Crystal	Space group	Case	Functional	Remark	Result	lab value
O8Ti3Zr	#8	-3% biaxial strain in the (100) plane, other dimensions held	revPBE	-	electron effective mass m* 1.68 mₑ	-
Al2As3GaInSb	#8	Cm order with 46% unlike pairs	LDA	-	computed bandgap 0.15 eV	-
CsCl-type CsI	-	-1.2% biaxial strain in the (110) plane	PET-OMAD-S (machine-learned potential)	-	atomic volume 44.8 Å3/atom	unstrained CsI (Pm-3m): volume 47.62 Å³/atom (diffraction)
Ga3InN4	#8	-	r2SCAN+rVV10	-	computed minimum direct band gap 1.347 eV	In0.25Ga0.75N (alloy, wurtzite, P63mc): band gap 2.71 eV (film, spectroscopic ellipsometry)
Al2Sn	#180	-	PET-OMat-S (machine-learned potential)	without LO-TO splitting	top zone-centre optical mode 192 1/cm	-
quartz (O2Si)	#154	-2% biaxial strain in the (0001) plane	non-SCC DFTB (tight binding)	-	strain energy per atom 2.451 meV atom⁻¹; average in-plane stress (tensile positive) -1.667 GPa	-
C2MoSi	#6	Pm order with 50% unlike pairs	PET-OMAD-S (machine-learned potential)	-	atomic volume 11.4 Å3/atom	-
ErS	#216	-	GGA-PBE	-	atomic volume 30.1 Å3/atom	ErS (Fm-3m): volume 20.15 Å³/atom (diffraction)